When hexagonal O2SnZn in P63mc is calculated with rVV10, the hole mass (harmonic mean over directions) is 0.763 m_e.
When Sc2Ru4BCSi2 in Amm2 (on the lattice of Sc2Co4BCSi2) is calculated with r2SCAN, the mean distance to the nearest neighbour is 2.141 Å and the mean distance from the Ru site to its 4 nearest neighbours is 2.189 Å.
We ran optB88-vdW on rhombohedral Sb (under +1.12% shear between [1-100] and [0001]) and found that its density of states within about 0.2 eV of the Fermi level is 0.063 states/eV per atom, its energy relative to the unstrained cell is 0.352 meV/atom and its shear stress is 0.320 GPa.
We ran SCAN+rVV10 on half-Heusler RhScTe and found that its formation energy is -1.25 eV/atom.
When trigonal GaHKP in P3m1 is calculated with HSE06, the formation energy is -0.45 eV/atom.
We ran HSE06 on orthorhombic Cs2K3NaRb2S4 in Fmm2 (remark: doubtful: it includes the strain energy of another functional's geometry) and found that its energy of mixing from CsRbNa2S2 and CsRbK2S2 in the P4mm structure is 10.93 meV/atom.
When monoclinic Fr2Ga2OP2 in C2/m is calculated with PET-MAD-S 1.6 (machine-learned potential), the volume is 26.3 Å³/atom.
We ran HSE06 on orthorhombic BMo ((001)-plane biaxial strain: +1.6%) and found that its density of states within about 0.2 eV of the Fermi level is 0.368 states/eV per atom, its mean Fermi velocity is 7.145 10⁵ m/s, its energy relative to the unstrained cell is 10.70 meV/atom and its mean in-plane stress, positive in tension is 10.23 GPa.
When rhombohedral Ag2Al3Ga3 in R32 is calculated with LDA, the formation energy is 0.03 eV/atom.
We ran HSE06 on orthorhombic Hg3S2Te2Zn in Pmm2 ((001)-plane biaxial strain: -1.2%) and found that its theoretical band gap is 0.17 eV.
We ran r2SCAN on ScPd6Sb in P4/mmm and found that its resistivity at 300 K is 35.0 μΩ cm.
When monoclinic Mg4N6NbTa in Cm (external pressure of 7.5 GPa) is calculated with SCAN+rVV10, the volume is 11.6 Å³/atom.
When beta-NaS ((0001)-plane biaxial strain: +2%) is calculated with PBE0@PBE, the theoretical band gap is 3.17 eV.
We ran r²SCAN+rVV10+SOC on tetragonal AgCuGaInTe4 in I-4 and found that its formation energy is -0.31 eV/atom.
We ran HSE06 on rhombohedral Br6CsIn2Y in R3 (remark: doubtful: two programs disagree under PBEsol) and found that its theoretical band gap is 3.99 eV.
Experimentally, unstrained HfGe2 (Cmcm) has a volume of 18.03 Å³/atom (diffraction). We ran HSE06 on HfGe2 in Cmcm (-4.5% biaxial strain in the (010) plane) and found that its volume is 16.9 Å³/atom.